| formula | symmetry | experiment | theory | remark | calculated energy band gap [eV] |
|---|---|---|---|---|---|
| TaTiTbO6 | Pna21 | - | HSE06 | 4f levels left out | 4.89 |
| BIBO (bismuth triborate) | - | band gap 4.55 eV (single crystal) | r2SCANh | - | 5.23 |
| Y12Ni6Ge | Im-3 | - | r²SCAN | - | 0.00 |
| PdCuAsSe2 | P21/c | - | r2SCANh | - | 0.14 |
| AlGaMgO4 | P4122 | - | HSE06 | - | 5.61 |
| BeTl2GeTe4 | I-42m | - | HSE06 | - | 0.88 |
| Ga4GeC4 | P63mc | - | HSE06 | - | 1.51 |
| FeLaB | P4/nmm | - | r2SCAN+rVV10 | - | 0.00 |
| Cu2BeSiTe4 | I-4 | - | HSE06 | - | 1.36 |
| Li4Zr3S8 | R-3m | - | HSE06 | - | 1.92 |
| CuAg2PS4 | I-4 | - | an optimally tuned hybrid with spin-orbit coupling | - | 2.59 |
| kesterite ZnAg2GeS4 | - | ZnAg2GeS4 (tetragonal, I-42m): band gap 2.5 eV | an optimally tuned hybrid with spin-orbit coupling | - | 2.52 |
| Ba3NaSbO6 | R-3c | - | r²SCAN | - | 3.71 |
| TaCuNa2Se4 | Fddd | - | DD-RSH-CAM with spin-orbit coupling | - | 3.17 |
| Sc7PtB24O48 | P1 | - | HSE06 | - | 2.81 |
| MoAl20Y11O48 | F222 | - | r2SCAN0 | - | 3.77 |
| SnZr3N | Pm-3m | - | r²SCAN | - | 0.00 |
| Lu2BaTe4 | Pnma | - | HSE06 | - | 1.35 |
| Pr2PtO4 | Cmce | - | HSE06 | 4f levels left out | 2.04 |
| Pt11TiS24 | R-3 | - | rev-vdW-DF2 | - | 0.43 |
| MgBeS2 | I-42d | - | HSE06 | - | 4.16 |
| HfTeS | P3m1 | - | r2SCAN+rVV10 | - | 0.00 |
| α-TiY2O5 | - | - | an optimally tuned hybrid with spin-orbit coupling | - | 6.05 |
| Mg2TaN3 | C2/m | - | HSE06 | - | 2.15 |